DFT results

DSH predicts that HgBa2O2Br2 in C2/m (+2.4% strain along the [001] axis, no transverse cell relaxation) has a calculated smallest direct gap of 6.411 eV.

QSGW predicts that ferroelectric lithium niobate in R3c (+2.4% uniaxial deformation along [0001]) has a calculated smallest direct gap of 6.315 eV. In experiments on unstrained LiNbO3 (R3c), the smallest direct gap is 4.0 eV (single crystal, 298 K, direct transition).

DD-r²SCANH predicts that SbNO in Cc has a calculated smallest direct gap of 4.111 eV.

HSE06 predicts that CdZnSc4O8 in F-43m has a calculated smallest direct gap of 4.795 eV.

HSE06 predicts that AlBN2 in Cm (+1.5% biaxial strain in the (001) plane, other dimensions held) has a calculated smallest direct gap of 4.752 eV.

DD-r²SCANH gives K2AcLaSe4 in P2/m a calculated smallest direct gap of 3.917 eV.

HSE06+D3 gives BF2 in P21/c (at 1 gigapascals) a calculated smallest direct gap of 6.879 eV.

PBEsol predicts that Sc2Se3 in P21/m has a calculated smallest direct gap of 0.841 eV. When Sc2Se3 (Fddd) is measured, the band gap is 2.13 eV.

SCAN+rVV10 predicts that ZnMgO2 in P-3m1 (at 10 gigapascals) has a calculated smallest direct gap of 2.840 eV. In the lab, ZnMgO2 (alloy, P63mc) shows a band gap of 4.5 eV (film).

LC-ωPBE gives cubic perovskite strontium metasilicate (+1.5% uniaxial deformation along [110]) a calculated smallest direct gap of 11.00 eV.

HSE06 predicts that CdAg2GeS2Te2 in Fmm2 has a calculated smallest direct gap of 0.661 eV.

PBE0 predicts that Sn2Ge2STe3 in R3m (-1.5% biaxial strain parallel to (0001)) has a calculated smallest direct gap of 1.350 eV.

HSE06 predicts that delafossite silver aluminate in R-3m (-1.6% biaxial strain parallel to (0001)) has a calculated smallest direct gap of 4.166 eV.

HISS+SOC gives sodium hexachlorozirconate in R-3 a calculated smallest direct gap of 5.727 eV.

HISS gives Li5H4F in R-3m a calculated smallest direct gap of 5.355 eV.

HISS predicts that AlInCu2Te2Se2 in P1 has a calculated smallest direct gap of 1.975 eV and a hole mass (harmonic mean over directions) of 0.336 m_e.

PBE0 predicts that SrCaO4 in C2 has a calculated smallest direct gap of 6.316 eV.

rSCAN gives Ag2SrSe2 in P-3m1 a calculated smallest direct gap of 0.962 eV.

HSE06 predicts that TiSrSi2O7 in Cmcm (-0.75% uniaxial deformation along [001]) has a calculated smallest direct gap of 5.895 eV, an energy relative to the unstrained cell of 0.581 meV/atom and a uniaxial stress, positive in tension of -1.977 GPa.

PBEsol predicts that PZO in P21/m (at 16 gigapascals) has a calculated smallest direct gap of 2.792 eV.

HISS+SOC gives Cd4MgS2Se3 in R3m a calculated smallest direct gap of 2.057 eV.

DD-r²SCANH predicts that orthorhombic perovskite yttrium indium oxide (-1.6% biaxial strain parallel to (010)) has a calculated smallest direct gap of 5.426 eV.

r2SCAN gives In3Ga2AlAs6 in Pmm2 a calculated smallest direct gap of 0.597 eV.

r²SCAN+rVV10 predicts that iron thiogallate in P-3m1 has a calculated smallest direct gap of 1.597 eV.

HSE06+D3(BJ) gives InBr2Cl in P1 a calculated smallest direct gap of 4.123 eV.

GW (G0W0 from r²SCAN) gives hexagonal chromium disilicide (at 10 gigapascals) a calculated smallest direct gap of 0.872 eV. Experiment gives CrSi2 (P6222) at ambient pressure a smallest direct gap of 0.67 eV (optical absorption).

HSE12 gives Sn3GeS2Se6 in P3m1 (+2.4% strain along the [1-100] axis, no transverse cell relaxation) a calculated smallest direct gap of 1.263 eV.

RS-DDH gives GaIn3S4 in R3m (in the In3GaSe4 lattice) a calculated smallest direct gap of 1.515 eV.

r2SCAN gives Pb4SeTe3 in P4/mmm (+3% biaxial strain parallel to (110)) a calculated smallest direct gap of 0.703 eV.

HISS gives PbSn2SiO8 in Cmm2 a calculated smallest direct gap of 3.205 eV.

HSE06 gives MgSrS2O8 in R-3 (+3% biaxial strain parallel to (0001)) a calculated smallest direct gap of 7.912 eV, an energy relative to the unstrained cell of 7.826 meV/atom and a mean in-plane stress, positive in tension of 3.344 GPa.

HSE06 gives Ga2SbB2P5 in Cm a calculated smallest direct gap of 1.201 eV and a hole mass (harmonic mean over directions) of 0.343 m_e.